First-principles data

LDA predicts that ordered Zr0.5Ti0.5O2 (Cmmm) (uniaxial strain ∥ [001]: -1.5%) has a strain energy per atom of 3.019 meV per atom and a σ (uniaxial, tension positive) of -5.698 GPa. PBEsol predicts that ordered Hf0.5Ti0.5N (P4/mmm) has a unit-cell parameter a of 3.096 angstrom, a c of 4.361 angstrom, a mass per unit volume of 10.11 g cm⁻³, a ⟨dNN⟩ of 2.181 angstrom, a shortest center-to-vertex distance in the Ti coordination polyhedron of 2.181 angstrom and a longest Ti–X distance (X = first-shell neighbor) of 2.189 angstrom. SevenNet-0 (machine-learned potential) gives IrSi (P213) an atomic volume of 14 Å³/atom. When IrSi (Pnma) is measured, the volume is 13.99 Å³/atom (diffraction). PBE predicts that grattarolaite (Fe3PO7) (under biaxial strain of +2.4% in the (0001) plane) (remark: not the ground state; doubtful) has a hole conductivity effective mass (directional harmonic mean) of 2.470 mₑ and a strain energy per atom of 6.712 meV per atom.